Computed values

Compound & Space group & Case & Method & Remark & Result & expt. \\
\hline
tetragonal Ir$_2$NbTiY(100) surface & I$\bar{4}$m2, no. 119 & 6.5 Å film & MS-PBEl & - & density of states within about 0.2 eV of the Fermi level 1.027 states/eV per atom & - \\
tetragonal Ni$_4$Co & I4/m, no. 87 & - & EAM (force field) & - & shear modulus (Hill average) 80.68 GPa; Young's modulus (Hill average) 210.5 GPa; elastic constant C11 265.7 GPa; elastic constant C12 122.7 GPa; elastic constant C13 149.6 GPa; elastic constant C33 239.2 GPa & - \\
Sn2Ge5Si & Pmm2 & neutral Sn-on-Ge antisite (site 1 of 5), 32-atom cell, from the pure elements & DFT (LDA) & - & formation energy 0.18 eV & - \\
Co2ZnSn4 & R-3m & neutral Zn-on-Sn antisite (9-fold site), 28-atom cell, from the pure elements & DFT-HSE06 & doubtful: it includes the strain energy of another functional's geometry & formation energy 0.66 eV & - \\
orthorhombic AuPd$_6$Fe$_2$(001) surface & Fmmm, no. 69 & 11.7 Å film & DFT-PBEsol & - & work function 4.93 eV & - \\
ZrTiO4 & P21 & (001) surface, 5.1 Å film & DFT-HSE06 & - & electron affinity 1.38 eV & - \\
rhombohedral Sc$_8$C$_3$Se$_3$O & R$\bar{3}$m, no. 166 & $\mathrm{P_{C}}$ defect, 1 in 6 & DFT (LDA) & - & density of states within about 0.4 eV of the Fermi level 0.426 states/eV per atom & - \\
hexagonal GaInSc$_4$N$_2$ & P$\bar{6}$m2, no. 187 & $\mathrm{S_{N}}$ defect, 1 in 8 & DFT-HSE06 & - & density of states within about 0.4 eV of the Fermi level 0.377 states/eV per atom & - \\
orthorhombic NpSi(001) surface & Cmcm, no. 63 & 6.8 Å film & DFT-HSE06 & - & density of states within about 0.2 eV of the Fermi level 0.815 states/eV per atom & - \\
Na2NiVF7 & Imma & - & DFT-PBEsol & not the ground state & largest spin moment on one atom 1.668 μB & - \\
orthorhombic Li$_2$RbCsBr$_4$ & Imm2, no. 44 & - & DFT (LDA) & - & volume 29.8 Å³ per atom & - \\
V15Rh & Pm-3m & neutral V vacancy (site 1 of 4), 32-atom cell, Rh-rich & DFT-r2SCAN & - & formation energy 2.72 eV & - \\
cubic GaNiCoHf & F$\bar{4}$3m, no. 216 & - & DFT-PBEsol & - & elastic constant C44 78.79 GPa; largest spin moment on one atom 0.000 μB; Poisson's ratio (Hill average) 0.371; longitudinal speed of sound in a polycrystal 4.734 km/s; transverse speed of sound in a polycrystal 2.145 km/s; elastic Debye temperature 303.6 K & - \\
orthorhombic lanthanum iodide & Cmcm, no. 63 & ultrathin sheet, 1 layer & rVV10 & - & theoretical band gap 2.07 eV & bulk LaI3 (Cmcm): band gap 3.3 eV \\
thiospinel Rh$_2$NiS$_4$ & - & - & DFT (LDA) & - & volume 15.4 Å³ per atom & - \\
orthorhombic cesium lead chloride & Pnma, no. 62 & neutral $\mathrm{V_{Cl}}$ defect (site 2 of 2), 40-atom cell, from the pure elements & DFT-PBEsol & doubtful & formation energy 3.22 eV & - \\
rhombohedral LaCa$_4$(11$\bar{2}$0) surface & R$\bar{3}$m, no. 166 & 3.8 Å film & DFT-r2SCAN & - & work function 2.86 eV & - \\
triclinic Pt$_5$S$_4$Se$_3$Te$_3$ & P1, no. 1 & $\mathrm{Cl_{S}}$ defect (site 4 of 4), 1 in 8 & HSE06+D3(BJ) & - & density of states within about 0.4 eV of the Fermi level 0.218 states/eV per atom & - \\
Ca3Ga2O6 & I4/mmm & (101) surface, 7.4 Å film & HSE12 & - & theoretical band gap 4.01 eV & - \\
trigonal Ga$_2$Mo$_3$VC$_2$ & P3m1, no. 156 & neutral $\mathrm{Mo_{V}}$ defect, 32-atom cell & DFT-PBEsol & - & density of states within about 0.4 eV of the Fermi level 0.591 states/eV per atom & - \\
Cd8SeTe7 & Fmm2 & - & DFT-HSE06 & - & theoretical widest gap near the Fermi level 1.458 eV; theoretical gap between filled and empty levels 1.458 eV & - \\
orthorhombic ZrLi$_2$Cs$_2$Se$_4$ & C222, no. 21 & $\mathrm{As_{Se}}$ defect, 1 in 16 & vdW-DF2 & - & net spin moment of the cell 1.002 μB; largest spin moment on one atom 0.289 μB & - \\
monoclinic Pt$_3$Pd$_2$Te & C2/m, no. 12 & - & vdW-DF3-opt2 & - & theoretical band gap 0.00 eV & - \\
GeSe2 & Fdd2 & - & DFT-PBEsol & - & formation energy -0.23 eV per atom & GeSe2 (phase not stated): formation enthalpy -90 kJ/mol (298 K) \\